Computed values

formula, symmetry, system, theory, remark, CBM depth below vacuum [eV], observed
GaAlAs2, Pmn21, "(110) surface, 3.6 Å film", HSE06@PBE, -, 4.7, -
(10-10)-oriented wurtzite magnesium telluride surface, -, slab thickness = 4.0 Å, r2SCAN, -, 2.6, -
sinoite (disilicon dinitride oxide), -, "(110) facet, slab thickness = 9.4 Å", r2SCAN+rVV10, -, 2.7, -
α-GeSe, Pnma, "sheet, 2 layers", LDA, -, 3.7, GeSe (Pnma): electron affinity = 4.27 eV (ionisation energy less the band gap)
(010)-oriented monoclinic SiGe2N4 surface, P2_1/m, slab thickness = 7.6 Å, HSE06@PBE, -, 4.5, -
(11-20)-oriented trigonal LuYO3 surface, P3m1, slab thickness = 7.2 Å, BLYP, -, 1.6, -
W2S3Se, P2/m, "sheet, 4 layers", LDA, doubtful, 4.1, -
(11-20)-oriented rhombohedral Cd3Hg2S4Se surface, R3m, slab thickness = 8.5 Å, PBE, -, 4.6, -
Ga3Al2As5, R3m, "(11-20) surface, 6.1 Å film", PBE, -, 4.8, -
Ca2PbF6, P-3m1, "(10-10) surface, 7.0 Å film", PBE0@PBE, -, 1.7, -
(110)-oriented tetragonal Na3Cl2Br surface, I4/mmm, slab thickness = 11.4 Å, PBE0@PBE, -, 1.2, -
(100)-oriented monoclinic ordered Mg0.8Zn0.2O surface, C2/m, slab thickness = 8.6 Å, r2SCAN, -, 4.0, -
rhombohedral SnSb2Se2Te2, R3m, "isolated sheet, 1-layer", rev-vdW-DF2, doubtful, 4.5, -
monoclinic Ga3Te2Se, Cm, "isolated sheet, 2-layer", PBE+D3(BJ), doubtful, 3.9, -
HfTiS4, -, "neutral Hf-on-Ti antisite in a sheet, 36-atom cell", TPSS, -, 5.6, -
orthorhombic silver(I) nitrite (AgNO2), Imm2, "isolated sheet, 3-layer", HSE06@PBE, -, 5.0, -
(010)-oriented monoclinic Sn3SiGe2C6 surface, Cm, slab thickness = 10.2 Å, PBE, -, 4.5, -
BiSbS3, Cm, "sheet, 2 layers", PBE+D3(BJ), -, 5.0, -
(010)-oriented orthorhombic InGa2P2As surface, Imm2, slab thickness = 4.0 Å, PW91, -, 3.8, -
(001)-oriented monoclinic hafnium(IV) oxide surface, -, slab thickness = 10.5 Å, RPBE, -, 2.5, HfO2 (phase not stated): electron affinity = 2.5 eV
(110)-oriented tetragonal Mg2SO surface, P4/mmm, slab thickness = 14.6 Å, PBE, -, 2.7, -
(001)-oriented orthorhombic barium dibromide surface, Pnma, slab thickness = 4.9 Å, PBEsol+D3(BJ), -, 1.9, -
(010)-oriented monoclinic ordered Mg0.5Zn0.5O surface, Cm, slab thickness = 8.2 Å, PBE+D3, -, 3.7, -
germanium (Ge), -, "(311) facet, 5.2 Å film with H-terminated surfaces", PBE, -, 3.4, -